DFT results

Formula	Symmetry	Case	Method	Remark	Result	lab value
InPS₃	C2/m	-	PET-OMAD-S+D3(BJ) (machine-learned potential)	-	lowest optical phonon frequency at Γ (imaginary shown as negative) -153.6 1/cm	-
Ti₂VSiC₄	P3m1	-	DFT (PBEsol)	-	lowest optical phonon frequency at Γ (imaginary shown as negative) 88.79 1/cm	-
zinc-blende CdS	-	-	GW (G₀W₀@HSE06)	-	calculated direct band gap 2.495 eV	band gap 2.4 eV (zincblende, 300 K, direct)
Zn₃MnN	P4/mmm	-	hybrid DFT (HSE06)	doubtful	largest normal-mode wavenumber at the simulation cell's Brillouin-zone center 550.3 1/cm	-
Sn₄PtPd	P4/mmm	-	DFT (r2SCAN)	-	V/N 22.8 Å³ per atom	-
Cd2SnSiP4	I-4	on the lattice of Hg2SnSiP4	DFT (r2SCAN)	-	average nearest-neighbor distance 2.368 Å; ⟨d⟩ from the Cd site to its 4 NNs 2.570 Å	-
Pd₂CaPAs	I4mm	-	MACE-MPA-0 (machine-learned potential)	-	bulk modulus B_0 92 GPa	-
Na₂FrAsS₄	I4̄2m	biaxially strained by +1.5% in the (100) plane	SCAN	-	V/N 29.3 Å³ per atom	-
ZrHf₂Se₄S₂	Cm	-	PET-MAD-S 1.6 (machine-learned potential)	-	shear sound speed (polycrystalline) 2.197 km s⁻¹; Debye temperature Θ_D from the average sound velocity 248.3 K	-
Ge₃S₃SeTe₂	P31m	fixed Hf₃S₃SeTe₂ cell	vdW-DF3-opt1	-	calculated bandgap energy 0.00 eV	-
Bi₄SSe₃Te₂	R3m	-	PBEsol+D3(BJ)	-	calculated bandgap energy 0.58 eV	-
Al₂InPAs₂	I4̄m2	-1% uniaxial deformation along [110]	TM	-	V/N 23.3 Å³ per atom	-
Li₂KP	R3m	-	DFT (r2SCAN)	-	ΔE_f -0.65 eV/atom	-
Cu2Sb-type MnAlGe	P4/nmm	at 20 GPa	DFT (r2SCAN)	without LO-TO splitting	highest optical phonon frequency at Γ 406 1/cm	-
cubic FeBaO₃	-	biaxially strained by -1.2% in the (111) plane	DFT (r2SCAN)	-	lowest optical phonon frequency at Γ (imaginary shown as negative) 116.2 1/cm	-
Bi₄SOSe₂Cl₄	Cm	-	PET-OMat-S+D3(BJ) (machine-learned potential)	doubtful: it relaxed to a cell whose proportions differ from the given one's by over 8%	lowest optical phonon frequency at Γ (imaginary shown as negative) 16.35 1/cm	-
Al₂GaIn₂Sb₅	I4̄m2	-	DFT (r2SCAN)	-	calculated bandgap energy 0.68 eV	-
SnGeS₄	I4̄	(100) biaxial strain, ε_∥ = +4.5%, ε_⊥ = 0	PET-OMAD-S (machine-learned potential)	without LO-TO splitting	highest optical phonon frequency at Γ 372 1/cm	-
Al₃CoRu₂	P3̄m1	-	PBEsol+DMFT	-	maximum dynamically screened moment of a d shell in the paramagnetic state 0.230 μ_B; max. instantaneous d moment 1.375 μ_B; quasiparticle mass enhancement factor m*/m_b 1.310	-
ZnSrLiF₆	P312	biaxially strained by +0.75% in the (0001) plane	DFT (r2SCAN)	-	a 5.172 Å; lattice parameter c 5.194 Å; density 3.781 g/cm^3; average nearest-neighbor distance 2.002 Å; minimum first-shell coordination distance d_min of Li 2.002 Å; longest Li bond length in the first coordination shell 2.002 Å	-
MnRb₂I₄	I4/mmm	biaxially strained by -2.25% in the (001) plane	hybrid DFT (HSE06)	-	a 5.709 Å; lattice parameter c 18.48 Å; density 4.044 g/cm^3; average nearest-neighbor distance 3.121 Å; minimum first-shell coordination distance d_min of Rb 3.705 Å; longest Rb bond length in the first coordination shell 4.051 Å	-
OsYNaH₆	F4̄3m	pressure: 4 GPa	DD-RSH-CAM	-	calculated bandgap energy 5.09 eV	-
ZnScY₂	P4mm	-	DFT (r2SCAN)	-	V/N 26.0 Å³ per atom	-
Be₂HgCd₂Se₅	R3m	fixed Cd₂HgBe₂S₅ cell	SevenNet-0+D3(BJ) (machine-learned potential)	without LO-TO splitting	highest optical phonon frequency at Γ 485 1/cm	-
MoWTaTi	Pmmm	-	PET-MAD-S 1.6 (machine-learned potential)	-	bulk modulus B_0 181 GPa	-
SnCaN₂	I4̄2d	-	DFT (PBEsol)	doubtful	static relative permittivity 14.3	-
Al₂Co₂Si	P3̄m1	-	DFT (PBEsol)	-	bulk modulus B_0 172 GPa	-
Ir₅Mo	Cmmm	pressure: 12 GPa	DFT (r2SCAN)	-	a 3.820 Å; cell parameter along the b axis 11.42 Å; lattice parameter c 3.834 Å; density 21.00 g/cm^3; average nearest-neighbor distance 2.666 Å; minimum first-shell coordination distance d_min of Ir 2.652 Å	-
ZrIn₂F₆	C2/m	-	AM05	-	calculated direct band gap 3.237 eV	-
SnVHf	I4/mmm	-	rev-vdW-DF2	-	DOS within ~0.2 eV of E_F 0.649 states/eV per atom	-
Zr₃SiS	Cmcm	-	hybrid DFT (HSE06)	-	ΔE_f -1.21 eV/atom	-
InAgSe₂	R3̄m	+0.75% uniaxial deformation along [11̄00]	DFT (PBEsol)	without LO-TO splitting	highest optical phonon frequency at Γ 163 1/cm	unstrained InAgSe2 (I-42d): highest zone-centre phonon 219 cm⁻¹ (single crystal, polarised far-infrared reflectivity at room temperature)